Calculated properties

trigonal SrBi2O6 (P-31m)
functional: BEEF-vdW
a: 5.674 Å
cell length c: 5.460 Å
experiment: a = 5.541, c = 5.34 Å (diffraction)

alpha-Al2O3
functional: BLYP
a: 4.833 Å
cell length c: 13.203 Å
experiment: a = 4.75, c = 12.96 Å (corundum)

cubic HoPt3 (Pm-3m)
functional: OFR2
a: 4.056 Å
experiment: a = 4.064 Å (X-ray powder diffraction)

hexagonal Laves phase YOs2
functional: revTPSS
a: 5.262 Å
cell length c: 8.814 Å
experiment: a = 5.307, c = 8.79 Å (hexagonal Laves C14, MgZn2-type, 300 K, powder XRD)